[DFT-r2SCAN] GdPd5Cd4 [P4/m]: total magnetic moment per atom = 0.72 Bohr magnetons per atom
[DFT-r2SCAN] As₄CsNaRh₄ [P4/mmm]: E_form = -0.67 eV atom⁻¹
[r2SCAN+rVV10] Br₂ClCsGe [Cm]: average volume per atom = 33.7 Å³/atom
[DFT-HSE06] Ga₂SrTe₄ [I422]: computed band-gap energy = 1.07 eV; vs observed: Ga2SrTe4 (I4/mcm): band gap = 0.93 eV (powder, 295 K, diffuse reflectance)
[r2SCAN0] CdF₆Sn [R3̄]: total magnetic moment per atom = 0.00 Bohr magnetons per atom
[DFT-HSE06] ThCm2O5 [R-3m]: computed band-gap energy = 4.79 eV
[DFT-r2SCAN] beta-O₂Pt [Pnnm], non-spin-polarized: average volume per atom = 10.7 Å³/atom
[HSE06+D3] As2TeSe2 [Cm]: total magnetic moment per atom = 0.00 Bohr magnetons per atom
[DFT-r2SCAN] Lu2Mn3Si5 [P4/mnc]: E_form = -0.56 eV atom⁻¹
[DFT-r2SCAN] Al₃LuSe₆ [P3̄1c]: E_form = -1.28 eV atom⁻¹
[DFT-r2SCAN] CeFe3Al2 [Cmmm]: density ρ = 6.12 g/cm^3, formation energy ΔEcp relative to the most competing phases = 99 meV/atom, cohesive energy of the solid = 4.38 eV atom⁻¹, density of states at the Fermi energy = 0.87 per eV per atom
[DFT-r2SCAN] Co₃Pa₂Si [P6₃/mmc]: average volume per atom = 14.6 Å³/atom
[DFT-r2SCAN] Cs₂Cu₃S₄ [Fmmm]: maximum local magnetic moment = 0.39 μ_B, saturation magnetic polarisation Js = 0.00 T, magnitude of the spin polarisation of the Fermi-level density of states = 0.0 %, FM stabilisation energy against the most favourable competing order = -1 meV per magnetic atom
[DFT-r2SCAN] HfOsW [P4mm]: density ρ = 18.30 g/cm^3, formation energy ΔEcp relative to the most competing phases = 183 meV/atom, cohesive energy of the solid = 7.82 eV atom⁻¹, density of states at the Fermi energy = 0.26 per eV per atom
[DFT-PBE] Os₂Ta [I4/mmm]: total magnetic moment per atom = 0.00 Bohr magnetons per atom
[HSEsol] CsAuTe [Pnma]: average volume per atom = 40.3 Å³/atom; vs observed: CsAuTe (Pmma): volume = 39.55 Å³/atom (diffraction)